Simulation summary

Q: What does PBE+D3(BJ) give for monoclinic indium monoselenide?
A: The cell parameter a is 11.88 Å, the unit-cell parameter b is 4.136 Å, the c is 4.514 Å, the theoretical density is 6.210 g cm⁻³, the ⟨d<sub>NN</sub>⟩ is 2.687 Å and the conventional unit cell angle β is 110.8 deg.
Measurements on InSe (phase not stated) find a density of 5.55 g/cm³.

Task: estimate the rev-vdW-DF2 result for MoReS<sub>4</sub> (#187).
Answer: density of electronic states g(E) within roughly 0.2 eV on either side of the Fermi level 0.612 states/eV per atom

Task: estimate the MACE-MPA-0 (machine-learned potential) result for ordered SrHf<sub>0.5</sub>Ti<sub>0.5</sub>O<sub>3</sub> (#83).
Answer: cell volume per atom 13 Å³ per atom

Task: estimate the rev-vdW-DF2 result for HfPtSe4 (C2/m) (-1.5% biaxial strain in the (100) plane).
Answer: cell volume per atom 23 Å³ per atom

Q: What does DFT (PBE) give for CuIn5O8 (F-43m) (+1% uniaxial strain along [001])?
A: The cell volume per atom is 14 Å³ per atom.

Task: estimate the r2SCAN meta-GGA result for In3GaTe3Se (Immm).
Answer: density of electronic states g(E) within roughly 0.2 eV on either side of the Fermi level 0.396 states/eV per atom

Q: What does DFT (PBEsol) give for Ba3Bi2O6 (I4/mmm) (remark: without LO-TO splitting)?
A: The maximum zone-center phonon frequency (no LO-TO splitting) is 559 cm⁻¹.

Task: estimate the PET-OMat-S (machine-learned potential) result for Ba<sub>2</sub>ZrPbO<sub>6</sub> (#225) ((111) in-plane biaxial strain of -1.5%).
Answer: E<sub>strain</sub> 5.305 meV atom⁻¹ and mean in-plane normal stress in the tension-positive convention -3.664 GPa

Q: What does DFT (PBE) give for Co2NiSi6 (P-3m1)?
A: The cell volume per atom is 13 Å³ per atom.

Q: What does DFT (PBE) give for CoCuAl<sub>2</sub> (#187) (remark: doubtful)?
A: The mean carrier speed at the Fermi energy is 4.214 10⁵ m/s.

Q: What does PBE+D3 give for InAlSb2 (R3m)?
A: The wavenumber of the lowest-lying optical phonon at the Brillouin zone centre (negative if imaginary) is 38.52 cm⁻¹.

Q: What does DFT (PBE) give for cubic spinel copper chromite (under biaxial strain of +1.5% in the (111) plane, other dimensions fixed)?
A: The ⟨d<sub>NN</sub>⟩ is 2.002 Å, the shortest bond length from Cu to its first coordination sphere is 2.037 Å and the longest Cu bond length in the first coordination shell is 2.047 Å.

Task: estimate the DFT (PBEsol) result for NiCo<sub>2</sub>As<sub>2</sub>Cl<sub>2</sub> (#8).
Answer: heat of formation -0.2 eV per atom

Task: estimate the PET-OMat-S (machine-learned potential) result for L12 YAl3 (Pm-3m).
Answer: Voigt–Reuss–Hill shear modulus 55.32 GPa, VRH Young's modulus 132.1 GPa, single-crystal elastic constant C11 146.2 GPa, single-crystal elastic constant C12 34.69 GPa, single-crystal elastic constant C44 55.01 GPa and ν (Hill average) 0.194

Task: estimate the DFT (PBEsol) result for KMgBi (#129).
Answer: single-crystal elastic constant C33 33.53 GPa, single-crystal elastic constant C44 9.98 GPa, ν (Hill average) 0.243, longitudinal acoustic velocity (polycrystalline average) 2.955 km/s, aggregate shear-wave velocity V<sub>S</sub> 1.722 km/s and elastic Debye temperature θ<sub>D</sub> 177.5 K
In the lab, it shows a Debye temperature of 212 K (single crystal, calorimetric, T^3 term of heat capacity).

Q: What does DFT (PBEsol) give for VTiCN (R3m) (-2% uniaxial strain along [1-100])?
A: The cell parameter a is 2.905 Å, the c is 14.57 Å, the theoretical density is 5.770 g cm⁻³, the ⟨d<sub>NN</sub>⟩ is 2.051 Å, the shortest bond length from Ti to its first coordination sphere is 2.079 Å and the longest Ti bond length in the first coordination shell is 2.111 Å.